[PBEsol+SOC] Sn3S2Se4, sheet, +0.8% biaxial strain in its plane: calculated Eg = 0.83 eV
[PBE] WZ InP: second-order elastic constant C13 = 30.49 GPa, second-order elastic constant C33 = 119.3 GPa, second-order elastic constant C44 = 25.77 GPa, Hill-averaged Poisson ratio = 0.278, estimated Vickers hardness (empirical correlation) = 4.669 GPa, vL (polycrystal) = 4.686 km/s [lab value: InP (F-43m): Poisson's ratio = 0.292 (isotropic average of measured elastic constants), microindentation hardness = 4.1 GPa; InP (zincblende, F-43m): longitudinal speed of sound = 5.13 km/s (300 K)]
[PBEsol] Mg2SeTe in No. 160: lowest zone-center optical phonon frequency (negative if imaginary) = 44.06 cm-1
[SevenNet-0 (machine-learned potential)] MgCu2ZnO4 in P3m1: second-order elastic constant C44 = 20.40 GPa, Hill-averaged Poisson ratio = 0.406, vL (polycrystal) = 5.564 km/s, transverse wave speed cT in a polycrystalline solid = 2.215 km/s, ΘD (elastic) = 326.7 K
[GLLB-SC] ZnSiO3 in No. 72: calculated Eg = 6.52 eV
[PBEsol] Y2Ti2O3S3 in No. 115: average DOS within approximately ±0.2 eV of the Fermi level = 0.559 states/eV per atom, near-EF spin polarization = -9.37 %, maximum local spin moment = 0.202 μ_B
[HSE06@PBE] MgAl2O4 in No. 160, -1.5% biaxial strain parallel to (0001), zero out-of-plane strain: calculated Eg = 6.43 eV
[rigid-ion Morse (force field)] MgZn4O5 in No. 156, ordered P3m1 structure with 10% unlike-atom pairs: cell volume per atom = 11.7 Å³/atom
[r2SCAN+SOC] NbWMo2S8 in No. 44, +1% biaxial strain parallel to (010), zero out-of-plane strain: average DOS within approximately ±0.4 eV of the Fermi level = 0.206 states/eV per atom
[WC] alpha-Mg3Bi2 in No. 164: cell volume per atom = 27.6 Å³/atom
[LDA] CdSnO3 in No. 160 (remark: doubtful: it includes the strain energy of another functional's geometry): enthalpy of formation = -1.57 eV/atom
[WC] TiMoSi4 in No. 38: calculated Eg = 0.00 eV
[PBE] K2Hg3Ge2S8 in No. 5, uniaxial [100] strain of -3%: calculated Eg = 1.61 eV [lab value: unstrained K2Hg3Ge2S8 (C2): band gap = 2.7 eV]
[EAM (force field)] CoAgCu2 in C2/m: cell volume per atom = 13.3 Å³/atom
[WC] Fe2Ni in No. 139: net spin moment = 1.87 Bohr magnetons per atom
[PBE+D3(BJ)] Bi2Te3 in No. 166, under biaxial strain of +0.8% in the (0001) plane (remark: without LO-TO splitting): maximum zone-center phonon frequency (no LO-TO splitting) = 138 cm-1 [lab value: unstrained Bi2Te3 (R-3m): highest zone-centre phonon = 134 cm⁻¹ (single crystal, 298 K, A1g Raman mode, bulk, Raman spectroscopy)]